First-principles data

## potassium yttrium indium chloride KYIn2Cl6 in R3, #146, ordering with R3 symmetry, 100% of pairs unlike
r2SCAN results
a: 7.809 angstrom
lattice constant c: 18.48 angstrom
D_calc: 2.912 g/cm³
average nearest-neighbour interatomic distance: 2.781 angstrom

## PS3F in Pc, #7, under biaxial strain of +2.4% in the (100) plane
HSE06+D3 results
a: 5.959 angstrom
lattice constant b: 6.676 angstrom
lattice constant c: 7.269 angstrom
D_calc: 1.961 g/cm³
average nearest-neighbour interatomic distance: 1.816 angstrom
distance from sulfur to the closest atom in its first coordination shell: 1.888 angstrom

## cobalt sulfide Co2S in Cmcm, #63
r²SCAN+D3(BJ) results
a: 3.361 angstrom
lattice constant b: 13.71 angstrom
lattice constant c: 3.519 angstrom
D_calc: 6.140 g/cm³
average nearest-neighbour interatomic distance: 2.148 angstrom
distance from sulfur to the closest atom in its first coordination shell: 2.141 angstrom

## Au-Mg compound Au3Mg4 in I4/mmm, #139, under biaxial strain of +2.4% in the (110) plane
r2SCAN results
a: 3.555 angstrom
lattice constant c: 21.22 angstrom
D_calc: 8.526 g/cm³
average nearest-neighbour interatomic distance: 2.763 angstrom
distance from gold to the closest atom in its first coordination shell: 2.687 angstrom
d_max from Au to its first coordination shell: 3.555 angstrom

## SiH4 in I-43m, at 1 GPa
HSE06+D3 results
a: 4.885 angstrom
D_calc: 0.915 g/cm³
average nearest-neighbour interatomic distance: 1.478 angstrom
average Si-site bond length (4 nearest neighbors): 1.478 angstrom

## La-Pt-Ga compound LaPtGa2 in Cmmm, #65
r2SCAN results
a: 4.300 angstrom
lattice constant b: 18.35 angstrom
lattice constant c: 4.317 angstrom
D_calc: 9.229 g/cm³
average nearest-neighbour interatomic distance: 2.709 angstrom
distance from platinum to the closest atom in its first coordination shell: 2.489 angstrom

## Mn-Co-Tl compound MnCo5Tl6 in Cmmm, #65, under biaxial strain of -1% in the (001) plane
PBEsol results
a: 4.408 angstrom
lattice constant b: 13.48 angstrom
lattice constant c: 6.493 angstrom
D_calc: 13.57 g/cm³
average nearest-neighbour interatomic distance: 2.707 angstrom
distance from cobalt to the closest atom in its first coordination shell: 2.667 angstrom

## Pb2Sn2STe3 in P4mm, #99
r2SCAN results
a: 4.503 angstrom
lattice constant c: 12.81 angstrom
D_calc: 6.819 g/cm³
average nearest-neighbour interatomic distance: 2.979 angstrom

## zirconium gallium phosphide Zr6GaP2 in P-62m, #189
r2SCAN results
a: 7.261 angstrom
lattice constant c: 3.817 angstrom
D_calc: 6.470 g/cm³
average nearest-neighbour interatomic distance: 2.764 angstrom
distance from gallium to the closest atom in its first coordination shell: 2.674 angstrom
d_max from Ga to its first coordination shell: 3.003 angstrom

## W3TaS2Se4Te2 in P3m1, #156
r²SCAN+D3(BJ) results
a: 3.361 angstrom
lattice constant c: 52.43 angstrom
D_calc: 8.858 g/cm³
average nearest-neighbour interatomic distance: 2.541 angstrom

## Ti2NbNi3Cu3Al3 in Imm2, #44, at a pressure of 5 GPa
r2SCAN results
a: 4.151 angstrom
lattice constant b: 12.46 angstrom
lattice constant c: 5.911 angstrom
D_calc: 6.911 g/cm³
average nearest-neighbour interatomic distance: 2.517 angstrom
distance from titanium to the closest atom in its first coordination shell: 2.515 angstrom

## In7N2P2Sb3 in R3m
r2SCAN results
a: 4.175 angstrom
lattice constant c: 73.18 angstrom
D_calc: 5.677 g/cm³
average nearest-neighbour interatomic distance: 2.474 angstrom

## C4H4O2 in P21, at 2 GPa
HSE06+D3 results
a: 3.600 angstrom
lattice constant b: 6.809 angstrom
lattice constant c: 7.491 angstrom
D_calc: 1.558 g/cm³
average nearest-neighbour interatomic distance: 1.124 angstrom
distance from oxygen to the closest atom in its first coordination shell: 1.013 angstrom
expt.: C4H4O2 (P21): a = 7.887, b = 7.121, c = 3.937 Å (single crystal, single-crystal X-ray diffraction, on the paper's own axes)

## Sr-La-Ga compound SrLaGa8 in C2/m, #12, under biaxial strain of +1% in the (001) plane
r2SCAN results
a: 11.39 angstrom
lattice constant b: 4.509 angstrom
lattice constant c: 8.837 angstrom
D_calc: 6.245 g/cm³
average nearest-neighbour interatomic distance: 2.718 angstrom
distance from gallium to the closest atom in its first coordination shell: 2.506 angstrom

## scandium lithium silver selenide Sc2LiAgSe4 in Ima2, #46
HSE06 results
a: 9.302 angstrom
lattice constant b: 9.280 angstrom
lattice constant c: 7.952 angstrom
D_calc: 5.038 g/cm³
average nearest-neighbour interatomic distance: 2.614 angstrom

## cesium rhodium sulfide CsRhS2 in R3m, #160
r2SCAN results
a: 3.732 angstrom
lattice constant c: 22.43 angstrom
D_calc: 5.523 g/cm³
average nearest-neighbour interatomic distance: 2.657 angstrom